Computed values

Within GLLB-SC, trirutile-type MgTa₂O₆ (under 16 GPa) is found to have a calculated minimum direct band gap of 5.625 eV. As measured, MgTa2O6 (P42/mnm) has an optical gap of 4.28 eV (at an unstated temperature, from the absorption edge in transmission, on a single crystal).
InF₃ (#221) ((110) biaxial strain, ε = -3%) was studied in HSE06@PBE, where its calculated minimum direct band gap equals 6.469 eV. Measurements on unstrained InF3 (R-3c) find a band gap of 8.2 eV.
PbSbS2Br (C2/m) (-1% uniaxial strain along [100]) was studied in HSE06@PBE, where its calculated minimum direct band gap equals 1.966 eV.
zinc-blende AlP (#216) ((110) biaxial strain, ε = +0.8%) was studied in PBE0, where its calculated minimum direct band gap equals 4.581 eV. When unstrained AlP (F-43m) is measured, the smallest direct gap is 3.62 eV (experimental value from Madelung's handbook).
Mg₂CdZn₃O₆ (#47) (biaxially strained by +1.6% in the (001) plane, cell otherwise fixed) was studied in r2SCAN, where its calculated minimum direct band gap equals 1.793 eV.
Within PBEsol, Sr3O2Se (I4/mmm) is found to have a calculated minimum direct band gap of 2.265 eV.
BaTiO₃ (#38) (uniaxial [001] strain of -1.5%) was studied in HSE06, where its calculated minimum direct band gap equals 3.740 eV. Experimentally, unstrained BaTiO3 (tetragonal, P4mm) has a smallest direct gap of 3.05 eV (single crystal, 298 K, from k^2 extrapolation, optical absorption edge).
Hf2GeO6 (I4/mmm) (at 8 GPa) was studied in PBEsol (remark: doubtful: the gap is so narrow that the bands may be crossed or inverted), where its calculated minimum direct band gap equals 0.647 eV.
La₂PbS₄ (#122) was studied in HSE06@PBE, where its calculated minimum direct band gap equals 3.599 eV.
alpha-quartz GeO₂ was studied in HSE06@PBE, where its calculated minimum direct band gap equals 5.109 eV. Experiment gives it a band gap of 6.6 eV (hexagonal, quartz type).
Within PBE0, InGa2Al3N6 (P3m1) (-1.6% biaxial strain in the (10-10) plane) is found to have a calculated minimum direct band gap of 3.202 eV.
Within PBE+D3, quartz (SiO₂) (#152) ((11-20) biaxial strain, ε = +3%) is found to have a calculated minimum direct band gap of 5.623 eV. Experimentally, unstrained SiO2 (P42/mnm) has an optical gap of 8.75 eV (single crystal, 290 K, optical absorption threshold).
Within mBJ, KLaTi2O6 (Amm2) is found to have a calculated minimum direct band gap of 3.365 eV.
Within HSE06, SrO₂ (#139) is found to have a calculated minimum direct band gap of 4.678 eV.
Within HSE06@PBE, Mg2SnGeO6 (R3) (+2.25% shear strain between [0001] and [11-20]) is found to have a calculated minimum direct band gap of 4.721 eV.
Al₃GaP₂As₂ (#42) was studied in GW (G0W0@PBEsol), where its calculated minimum direct band gap equals 2.063 eV.